According to PBEsol, ordered Na0.5Li0.5Ge2N3 (Cm, No. 8) has a mixing energy relative to LiGe2N3 and NaGe2N3 in the Cmc21 structure of 10.18 meV atom⁻¹. According to PBEsol, InAlO3(10-10) surface (P6_3/mmc, No. 194) (8.5 Å film) has a surface energy σ of 1.05 J m-2. At the LDA level, a substitutional As impurity at the Ge site (As(Ge)) (site 2 of 6) in PbSi5Ge6 (P3m1, No. 156) (1 in 18) (remark: doubtful) shows an average DOS within approximately ±0.4 eV of the Fermi level of 0.206 states/eV per atom. At the PBEsol level, hcp rhenium (P6_3/mmc, No. 194) shows a cell length a of 2.748 Å and a c of 4.450 Å. As measured, it has a = 2.76, c = 4.458 Å (hexagonal). According to PBE, a substitutional I impurity at the S site (I(S)) in 1T-hafnium disulfide (under -3% of biaxial strain in the (0001) plane, 1 in 18) has a calculated width of the largest electronic gap close to EF of 0.657 eV and a calculated electronic gap between occupied and empty levels of 0.000 eV. Experimentally, undoped HfS2 (P-3m1) has a band gap of 1.96 eV. At the r2SCAN+D3(BJ) level, ordered InSe0.75S0.25 (Pm, No. 6) shows a formation energy per atom of -0.68 eV/atom. At the PBEsol level, a substitutional O impurity at the N site (O(N)) (next to 4 Hf and 2 Zr) in ordered Hf0.5Zr0.5N (Pmma, No. 51) (1 in 16) shows an energy of substitution of -1.44 eV. At the r2SCAN+rVV10 level, ScAl3O6 (R3) shows a calculated width of the largest electronic gap close to EF of 5.791 eV and a calculated electronic gap between occupied and empty levels of 5.791 eV. At the r²SCAN level, a substitutional Ag impurity at the Rh site (Ag(Rh)) in Ti2Rh (I4/mcm, No. 140) (25% Ag) shows an average DOS within approximately ±0.4 eV of the Fermi level of 1.464 states/eV per atom. According to HSE06@PBE, rocksalt barium oxide(001) surface (Fm-3m, No. 225) (8.4 Å film) has an E_vac − E_CBM of 0.99 eV. As measured, BaO (Fm-3m) has an electron affinity of 0.6 eV (approximate, oxide cathode, photoemission and absorption thresholds). At the r²SCAN level, InSn(110) surface (P4/mmm, No. 123) (4.7 Å film) shows a surface energy σ of 0.48 J m-2. At the PET-OMat-S (machine-learned potential) level, a substitutional Ge impurity at the Si site (Ge(Si)) (4-fold site) in CoNiSi4 (R-3m, No. 166) (1 in 16) shows an energy of substitution of 0.52 eV. At the PET-OMAD-S (machine-learned potential) level, MoB2 (molybdenum diboride) (P6_3/mmc, No. 194) shows a bulk elastic modulus of 272 GPa. Experimentally, MoB2 (R-3m) has a bulk modulus of 314 GPa (powder, synchrotron XRD in diamond anvil cell to 24.1 GPa). At the GFN1-xTB (tight binding) level, a substitutional Te impurity at the Se site (Te(Se)) (site 4 of 7) in ordered MoS0.25Se1.75 (P3m1, No. 156) (1 in 21) (remark: doubtful: it relaxed to a cell whose proportions differ from the given one's by over 8%) shows a calculated width of the largest electronic gap close to EF of 0.558 eV and a calculated electronic gap between occupied and empty levels of 0.558 eV. According to r²SCAN, strontium carbide-I has a formation energy per atom of -0.22 eV/atom. In the lab, it shows a formation enthalpy of -18 kcal/mol (298 K). At the PBE level, Ta2Nb3WC6(100) surface (C2/m, No. 12) (9.4 Å film) shows an average DOS within approximately ±0.2 eV of the Fermi level of 0.387 states/eV per atom. At the PBEsol level, Zn substituting for Ga in In2GaAs2Sb (P3m1) (1 in 4) shows an average DOS within approximately ±0.4 eV of the Fermi level of 0.126 states/eV per atom. According to PET-OMAD-S+D3(BJ) (machine-learned potential), the (100) surface of CaTa2O6 (calcium metatantalate) (P4_2/mnm, No. 136) (7.4 Å film) has a surface energy σ of 1.29 J m-2. At the LDA level, a substitutional Ge impurity at the As site (Ge(As)) (site 3 of 3) in Ga6PNAs3Sb (P1, No. 1) (1 in 12) (remark: doubtful: it includes the strain energy of another functional's geometry) shows an energy of substitution of 0.93 eV. At the r²SCAN level, rocksalt tin telluride(110) surface (Fm-3m, No. 225) (11.3 Å film) shows an average nearest-neighbour interatomic distance of 3.064 Å, a distance between the top and bottom atomic planes of the slab of 8.826 Å and a shortest interatomic distance of 3.020 Å. At the WC level, t-tellurium(0001) surface (11.9 Å film) shows a surface energy σ of 0.33 J m-2. According to LDA, a 2D slab of 1T-vanadium ditelluride (1 layer) has a WF of 4.81 eV. When VTe2 (P-3m1) is measured, the work function is 4.7 eV (film, 1 layer, (001) face, 300 K, synchrotron photoemission). At the PBEsol level, a neutral Ca antisite on the Zn site (Ca(Zn)) (site 2 of 3) in CaZnO2 (P3m1, No. 156) (36-atom cell) shows a mean outward displacement of first-shell atoms from the defect site of 0.212 Å and a max. displacement of host atoms of 0.263 Å. At the PBE level, eta-AuSn4(001) surface (Ccce, No. 68) (13.1 Å film) shows an average nearest-neighbour interatomic distance of 2.836 Å, a distance between the top and bottom atomic planes of the slab of 12.16 Å and a shortest interatomic distance of 2.754 Å.